First-principles data

Compound & Space group & Case & Method & Result & observed \\
\hline
AlN & F$\bar{4}$3m, no. 216 & -0.8% biaxial strain in the (110) plane & MEAM (force field) & mean atomic volume 10.3 A^3/atom & unstrained AlN (P63mc): volume 10.43 Å³/atom (diffraction) \\
NbWV2O8 & P2/m & +0.75% uniaxial strain along [100] & PBE & mean atomic volume 11.0 A^3/atom & - \\
15R-SiC & R3m & +1% biaxial strain in the (0001) plane, other dimensions held & MEAM (force field) & energy difference ΔE with respect to the unstrained lattice 3.941 meV per atom; average in-plane stress (tensile positive) 5.995 GPa & - \\
GeSc2S4 & I-4m2 & - & AM05 & calculated energy gap 0.22 eV & - \\
CoNi$_{2}$Si$_{6}$ & I4/mmm, no. 139 & +2% uniaxial strain along [100] & revPBE & mean atomic volume 13.4 A^3/atom & - \\
InGaMgO$_{4}$ & R3m, no. 160 & -3% biaxial strain in the (0001) plane & PBEsol & calculated E$_{g}$^dir 2.321 eV & - \\
KLaNbRuO6 & F-43m & -3% uniaxial strain along [111] & r2SCAN & calculated energy gap 0.00 eV & - \\
Rb$_{2}$ZrF$_{6}$ & P$\bar{3}$m1, no. 164 & - & PBE & direction-averaged optical dielectric constant 2.152; long-wavelength refractive index n$_{∞}$ averaged over polarisation directions 1.467; optical birefringence (extraordinary minus ordinary) -0.017 & - \\